Calculated properties

Q: What does DFT (PBEsol) give for NbMoN2 in P-3m1 (at 10 GPa)?
A: The density of states within about 0.2 eV of the Fermi energy is 0.378 states/eV per atom and the avg. Fermi velocity vF is 6.324 10⁵ m/s.

Task: estimate the PW91 result for hafnium zirconium titanium silicide (HfZrTi2Si4) in Pm.
Answer: density of states within about 0.2 eV of the Fermi energy 0.281 states/eV per atom

Task: estimate the LAK result for HfZrCN in Cm (under biaxial strain of +1% in the (010) plane).
Answer: density of states within about 0.2 eV of the Fermi energy 0.226 states/eV per atom

Task: estimate the DFT (PBEsol) result for TiNbSiGe in Pmmm (same cell size and shape as ZrTiSiGe).
Answer: density of states within about 0.2 eV of the Fermi energy 0.677 states/eV per atom

Q: What does rVV10 give for Si4CGe3 in Amm2 (-1.6% uniaxial strain along [010]) (remark: doubtful)?
A: The density of states within about 0.2 eV of the Fermi energy is 0.124 states/eV per atom.

Task: estimate the DFT (PBE) result for TiTaRu2 in P4/mmm (-1% uniaxial strain along [001]).
Answer: density of states within about 0.2 eV of the Fermi energy 0.826 states/eV per atom, avg. Fermi velocity vF 2.878 10⁵ m/s, energy difference ΔE with respect to the unstrained lattice 0.215 meV atom⁻¹ and stress along the uniaxial loading direction (positive for tension) -0.632 GPa

Q: What does DFT (PBEsol) give for nickel silicide (Ni2Si) in Fm-3m (same cell size and shape as Pd2Si)?
A: The density of states within about 0.2 eV of the Fermi energy is 0.837 states/eV per atom, the avg. Fermi velocity vF is 3.951 10⁵ m/s, the elastic constant C11 is 46.70 GPa, the elastic constant C12 is 59.01 GPa, the elastic constant C44 is 40.44 GPa and the highest spin magnetic moment among all atomic sites is 0.000 μB.

Q: What does DFT (PBEsol) give for sodium cadmium germanide (Na2CdGe) in F-43m?
A: The density of states within about 0.2 eV of the Fermi energy is 0.125 states/eV per atom.

Task: estimate the LAK result for FeCoO2 in P4/mmm (remark: not the ground state).
Answer: density of states within about 0.2 eV of the Fermi energy 0.410 states/eV per atom, avg. Fermi velocity vF 2.086 10⁵ m/s, spin polarization near EF -100 % and highest spin magnetic moment among all atomic sites 3.843 μB

Q: What does DFT (PBE) give for GaBBi2 in P3m1 (+1.6% biaxial strain parallel to (0001), zero out-of-plane strain)?
A: The density of states within about 0.2 eV of the Fermi energy is 0.230 states/eV per atom and the average in-plane normal stress (+ tensile, − compressive) is 1.624 GPa.

Q: What does DFT-LDA give for LaB6 in Pm-3m?
A: The density of states within about 0.2 eV of the Fermi energy is 0.115 states/eV per atom.

Q: What does DFT (PBE) give for Ag6AlBi intermetallic in Pmm2 (uniaxial strain ∥ [010]: +0.75%)?
A: The density of states within about 0.2 eV of the Fermi energy is 0.290 states/eV per atom.

Q: What does PBE+SOC give for Hg2SbBr in P3m1?
A: The density of states within about 0.2 eV of the Fermi energy is 0.316 states/eV per atom and the avg. Fermi velocity vF is 6.580 10⁵ m/s.

Q: What does DFT (PBEsol) give for L10 FeNi in P4/mmm (under biaxial strain of -3% in the (001) plane)?
A: The density of states within about 0.2 eV of the Fermi energy is 0.684 states/eV per atom, the avg. Fermi velocity vF is 4.263 10⁵ m/s, the spin polarization near EF is -21.23 %, the highest spin magnetic moment among all atomic sites is 2.393 μB, the energy difference ΔE with respect to the unstrained lattice is 19.22 meV atom⁻¹ and the average in-plane normal stress (+ tensile, − compressive) is -10.26 GPa.
In experiments on unstrained FeNi (alloy, Fm-3m), the ordered moment is 2.6 μB (for Fe, neutron diffuse scattering).

Task: estimate the PW91 result for ordered W0.5Mo0.5N in P-3m1.
Answer: density of states within about 0.2 eV of the Fermi energy 0.451 states/eV per atom and avg. Fermi velocity vF 7.178 10⁵ m/s

Task: estimate the DFT (PBEsol) result for CrFeHgZn in P4mm (at 8 GPa) (remark: not the ground state).
Answer: density of states within about 0.2 eV of the Fermi energy 0.825 states/eV per atom, avg. Fermi velocity vF 2.044 10⁵ m/s, spin polarization near EF -44.78 % and highest spin magnetic moment among all atomic sites 2.692 μB

Q: What does DFT (PBE) give for MnCoNi2 intermetallic in Pmmm (uniaxial strain ∥ [010]: +1.5%)?
A: The density of states within about 0.2 eV of the Fermi energy is 0.934 states/eV per atom, the avg. Fermi velocity vF is 2.683 10⁵ m/s, the spin polarization near EF is -21.59 %, the highest spin magnetic moment among all atomic sites is 3.165 μB, the energy difference ΔE with respect to the unstrained lattice is 1.347 meV atom⁻¹ and the stress along the uniaxial loading direction (positive for tension) is 2.350 GPa.

Task: estimate the PW91 result for PdPt2 intermetallic in P-3m1.
Answer: density of states within about 0.2 eV of the Fermi energy 1.766 states/eV per atom and avg. Fermi velocity vF 3.562 10⁵ m/s

Q: What does r2SCAN meta-GGA give for 2H-Ag (uniaxial strain ∥ [0001]: +1%)?
A: The density of states within about 0.2 eV of the Fermi energy is 0.275 states/eV per atom, the energy difference ΔE with respect to the unstrained lattice is 0.749 meV atom⁻¹ and the stress along the uniaxial loading direction (positive for tension) is 1.258 GPa.

Task: estimate the DFT (PBEsol) result for rock-salt ErAs (remark: not the ground state).
Answer: density of states within about 0.2 eV of the Fermi energy 3.790 states/eV per atom, avg. Fermi velocity vF 0.700 10⁵ m/s, spin polarization near EF -90.91 % and highest spin magnetic moment among all atomic sites 2.634 μB

Q: What does DFT (PBE) give for La2Au2GePb in P3m1 (remark: doubtful)?
A: The density of states within about 0.2 eV of the Fermi energy is 0.134 states/eV per atom.

Task: estimate the DFT (PBE) result for Fe3PtPd intermetallic in P4mm.
Answer: density of states within about 0.2 eV of the Fermi energy 0.720 states/eV per atom, spin polarization near EF -32.24 % and highest spin magnetic moment among all atomic sites 2.895 μB

Task: estimate the r2SCAN meta-GGA result for chromium molybdenum nitride (CrMoN2) in P-3m1 (external pressure of 8 GPa) (remark: doubtful).
Answer: density of states within about 0.2 eV of the Fermi energy 0.619 states/eV per atom and avg. Fermi velocity vF 4.709 10⁵ m/s

Q: What does DFT (PBE) give for Ti2CN in P-3m1?
A: The density of states within about 0.2 eV of the Fermi energy is 0.437 states/eV per atom and the avg. Fermi velocity vF is 3.608 10⁵ m/s.